Simulation summary

According to HSE06+D3, ClGaSe (Pca21) has a calculated bandgap of 4.0 eV.
At the DFT-HSE06 level, tetragonal terbium orthophosphate (remark: 4f levels left out) shows a calculated bandgap of 8.1 eV.
At the DFT-HSE06 level, Br8Ga2Mg (P-3m1) shows a calculated bandgap of 3.2 eV.
At the DFT-HSE06 level, BN2Rb3 (C2/c) shows a calculated bandgap of 2.6 eV.
According to DFT-HSE06, lithium tetrachlorogallate (P21/c) has a calculated bandgap of 6.0 eV.
At the DFT-HSE06 level, Ca2NF (I41/amd) shows a calculated bandgap of 2.9 eV.
At the HSE06 with spin-orbit coupling level, Ca6SiN2Se (Cmmm) shows a calculated bandgap of 0.9 eV.
At the DFT-HSE06 level, Cl4MgRb2 (I4/mmm) shows a calculated bandgap of 6.4 eV.
Experimentally, BeS (F-43m) has a band gap of 5.5 eV. According to DD-RSH-CAM, wurtzite beryllium sulphide has a calculated bandgap of 5.3 eV.
According to DFT-HSE06, TlAlO2 (R32) has a calculated bandgap of 3.4 eV.
According to DFT-r2SCAN, Pt3In2Al (P6/mmm) has a calculated bandgap of 0.0 eV.
At the DFT-r2SCAN level, CaP4Sn2Zn (I-4) shows a calculated bandgap of 1.1 eV.
At the DFT-HSE06 level, CsCuS2 (Cmcm) shows a calculated bandgap of 1.5 eV.
In experiments on BaGe2 (Pnma), the band gap is 1.0 eV (orthorhombic). At the DFT-HSE06 level, orthorhombic barium digermanide shows a calculated bandgap of 0.9 eV.
At the DFT-HSE06 level, Br4Cs2Mg (Pnma) shows a calculated bandgap of 5.4 eV.
At the DFT-HSE06 level, Cd3AsBr3 (Pm) shows a calculated bandgap of 1.7 eV.
At the DFT-HSE06 level, F3NO3Pb2 (Cm) shows a calculated bandgap of 4.4 eV.
At the evGW0 level, OsPTe (P21/c) shows a calculated bandgap of 1.8 eV.
According to DFT-HSE06, InGe2SCl (P3m1) has a calculated bandgap of 1.2 eV.
At the DFT-HSE06 level, potassium nitrate (P63mc) shows a calculated bandgap of 4.8 eV.
At the DFT-HSE06 level, Ba2S6TiZr (I4/m) shows a calculated bandgap of 1.2 eV.
At the DFT-HSE06 level, Li3CoF5 (P3) shows a calculated bandgap of 4.9 eV.
At the DFT-HSE06 level, anhydrite-type sodium perchlorate shows a calculated bandgap of 7.9 eV.
According to DFT-HSE06, Fe2Se3 (Imm2) has a calculated bandgap of 1.6 eV.
At the DFT-HSE06 level, Cu4Te4Ti (P-43m) shows a calculated bandgap of 1.7 eV.
At the GW (G₀W₀@r²SCAN) level, Ca2O6ScV (R3) shows a calculated bandgap of 3.6 eV.
At the an optimally tuned hybrid with spin-orbit coupling level, BrH2Li2N (Pmmn) shows a calculated bandgap of 6.7 eV.
According to DFT-HSE06, BaBiCuS3 (Cmcm) has a calculated bandgap of 2.2 eV.
According to DFT-HSE06, BrCl2GeK (Pna21) has a calculated bandgap of 3.0 eV.
Measurements on CuSeTl (P4/nmm) find a band gap of 0.56 eV (polycrystal, doped, Arrhenius fit of Hall carrier density). At the DFT-HSE06 level, CuSeTl (P4/nmm) shows a calculated bandgap of 0.8 eV.
According to DFT-HSE06, Na2PdH6 (Fm-3m) has a calculated bandgap of 3.8 eV.
At the G0W0 with spin-orbit coupling level, Lu2O11Te4 (C2/c) shows a calculated bandgap of 5.2 eV.